DFT results

Calculations on a nanosheet of TaSnS3Se (-1% biaxial strain in its plane) with DFT-LDA yield a density of states within about 0.2 eV of the Fermi energy of 0.411 states/eV per atom.
With optB88-vdW, we obtain for HfTiSi4 (space group F222, No. 22) a density of states within about 0.2 eV of the Fermi energy of 0.355 states/eV per atom.
With GGA-PBE, we obtain for Ni (space group Fm-3m) (at 6 GPa) a density of states within about 0.2 eV of the Fermi energy of 1.642 states/eV per atom, an average vF of 2.829 10⁵ m/s, a spin polarization P close to the Fermi level of -79.23 %, a maximum spin magnetic moment on a single atom of 0.620 μ_B, a directionally averaged bare plasma frequency of 7.091 eV and a ρ × λ (directional average) of 4.084 10⁻¹⁶ Ω m². Experimentally, Ni (Fm-3m) has a product of resistivity and mean free path of 18.3 10⁻¹⁶ Ω m² (film, 295 K, by Fuchs' model, Fuchs-Sondheimer fit of resistivity against thickness). Experimentally, Ni (Fm-3m) at ambient pressure has an ordered moment of 0.62 μB (for Ni, neutron scattering) and a plasma energy of 4.88 eV (Drude fit by eye to infrared optical constants).
Calculations on PtPdAuCd (space group P2/m, No. 10) (+3% biaxial strain in the (001) plane) with WC yield a density of states within about 0.2 eV of the Fermi energy of 0.525 states/eV per atom and an average vF of 5.616 10⁵ m/s.
Calculations on D019 Ti3Sn with GGA-PBEsol yield a density of states within about 0.2 eV of the Fermi energy of 1.075 states/eV per atom.
With GGA-PBEsol, we obtain for silver indium selenide (AgInSe2) (space group R-3m, No. 166) (+2.4% uniaxial strain along [1-100], other dimensions held) a density of states within about 0.2 eV of the Fermi energy of 0.361 states/eV per atom, an average vF of 4.658 10⁵ m/s, an E_strain of 3.938 meV/atom and a tension-positive uniaxial stress of 2.456 GPa.
Calculations on ZrMoN2 (space group P-3m1, No. 164) (at 5 GPa) with DFT-LDA (remark: doubtful) yield a density of states within about 0.2 eV of the Fermi energy of 0.305 states/eV per atom.
Calculations on SnSi3Ge4 (space group Cm, No. 8) (+0.75% biaxial strain in the (100) plane) with GGA-PBEsol yield a density of states within about 0.2 eV of the Fermi energy of 0.054 states/eV per atom, an E_strain of 1.209 meV/atom and a ⟨σ∥⟩ (tension positive) of 1.183 GPa.
With GGA-PBE, we obtain for ScNbMo2Fe2 (space group Imm2, No. 44) (+1% uniaxial strain along [010], other dimensions held) a density of states within about 0.2 eV of the Fermi energy of 1.034 states/eV per atom, an E_strain of 1.439 meV/atom and a tension-positive uniaxial stress of 3.179 GPa.
With GGA-PBEsol, we obtain for ScZrRu3Ni3 (space group P-4m2, No. 115) (+1.6% uniaxial strain along [110]) a density of states within about 0.2 eV of the Fermi energy of 1.001 states/eV per atom, an E_strain of 2.142 meV/atom and a tension-positive uniaxial stress of 3.257 GPa.
Calculations on TaNbO4 (space group Cmmm, No. 65) with GGA-PBE yield a density of states within about 0.2 eV of the Fermi energy of 0.519 states/eV per atom.
Calculations on MoZn3 (space group Pm-3m, No. 221) with GGA-PBE yield a density of states within about 0.2 eV of the Fermi energy of 0.259 states/eV per atom and an average vF of 4.690 10⁵ m/s.
With vdW-DF-cx, we obtain for PbAl2TiO6 (space group P-3m1, No. 164) a density of states within about 0.2 eV of the Fermi energy of 0.359 states/eV per atom.
With WC, we obtain for C54-titanium disilicide a density of states within about 0.2 eV of the Fermi energy of 0.364 states/eV per atom.
With DFT-LDA, we obtain for ZrMoC2 (space group P4/mmm) (-0.75% biaxial strain in the (001) plane) a density of states within about 0.2 eV of the Fermi energy of 0.428 states/eV per atom and an average vF of 6.203 10⁵ m/s.
With GGA-PBE, we obtain for LuTiSeO6 (space group P312) a density of states within about 0.2 eV of the Fermi energy of 0.503 states/eV per atom.
Calculations on Ti3Pt (space group Pm-3n, No. 223) with RPBE yield a density of states within about 0.2 eV of the Fermi energy of 1.232 states/eV per atom.
With GGA-PBEsol, we obtain for WMoRu6 (space group P-6m2, No. 187) (+2% biaxial strain in the (0001) plane) a density of states within about 0.2 eV of the Fermi energy of 1.048 states/eV per atom, an E_strain of 20.94 meV/atom and a ⟨σ∥⟩ (tension positive) of 11.66 GPa.
Calculations on Pt3Sn (space group Pm-3m, No. 221) (on the lattice of Ti3Sn) with MS2 yield a density of states within about 0.2 eV of the Fermi energy of 0.320 states/eV per atom and an average vF of 2.880 10⁵ m/s.
With GGA-PBEsol, we obtain for HfCoNiSi2 (space group I-4m2, No. 119) (-2.4% biaxial strain in the (001) plane, other dimensions held) a density of states within about 0.2 eV of the Fermi energy of 0.673 states/eV per atom, an E_strain of 21.02 meV/atom and a ⟨σ∥⟩ (tension positive) of -11.40 GPa.
With DFT-LDA, we obtain for PbHgSSe (space group Pmm2, No. 25) (at 6 GPa) a density of states within about 0.2 eV of the Fermi energy of 0.214 states/eV per atom and an average vF of 8.058 10⁵ m/s.
With r²SCAN, we obtain for WTiSSe3 (space group P3m1) a density of states within about 0.2 eV of the Fermi energy of 0.327 states/eV per atom.
With GGA-PBEsol, we obtain for PdNi5Sn2 (space group Pmm2, No. 25) (+6.75% shear strain between [100] and [010]) a density of states within about 0.2 eV of the Fermi energy of 0.663 states/eV per atom.
With GGA-PBEsol, we obtain for NbWC (space group P3m1, No. 156) (+1% uniaxial strain along [11-20]) a density of states within about 0.2 eV of the Fermi energy of 0.355 states/eV per atom, an average vF of 6.327 10⁵ m/s, an E_strain of 1.665 meV/atom and a tension-positive uniaxial stress of 4.265 GPa.
Calculations on Ta2ZrCN2 (space group Pm, No. 6) with DFT-LDA yield a density of states within about 0.2 eV of the Fermi energy of 0.452 states/eV per atom.
Calculations on InGaNSb (space group R3m, No. 160) with GGA-PBE yield a density of states within about 0.2 eV of the Fermi energy of 0.204 states/eV per atom.
With r²SCAN, we obtain for AgCuIn4 (space group I422, No. 97) a density of states within about 0.2 eV of the Fermi energy of 0.393 states/eV per atom.
With GGA-PBEsol, we obtain for LiHgH2 (space group P4/mmm, No. 123) (at 10 GPa) a density of states within about 0.2 eV of the Fermi energy of 0.125 states/eV per atom.
Calculations on W4MoCAs4 (space group P3m1, No. 156) (-2.25% biaxial strain in the (11-20) plane, other dimensions held) with r²SCAN yield a density of states within about 0.2 eV of the Fermi energy of 0.352 states/eV per atom, an E_strain of 30.26 meV/atom and a ⟨σ∥⟩ (tension positive) of -15.18 GPa.
Calculations on In2NSb (space group P-4m2) with GGA-PBE (remark: doubtful) yield a density of states within about 0.2 eV of the Fermi energy of 0.396 states/eV per atom and an average vF of 5.438 10⁵ m/s.
With GGA-PBEsol, we obtain for LuAu2In (space group Fm-3m) (-3% biaxial strain in the (001) plane) a density of states within about 0.2 eV of the Fermi energy of 0.379 states/eV per atom and an average vF of 8.629 10⁵ m/s.
Calculations on Ti2CN (space group Pmm2, No. 25) (+0.8% uniaxial strain along [010]) with GGA-PBE yield a density of states within about 0.2 eV of the Fermi energy of 0.739 states/eV per atom, an average vF of 2.275 10⁵ m/s, an E_strain of 0.843 meV/atom and a tension-positive uniaxial stress of 2.986 GPa.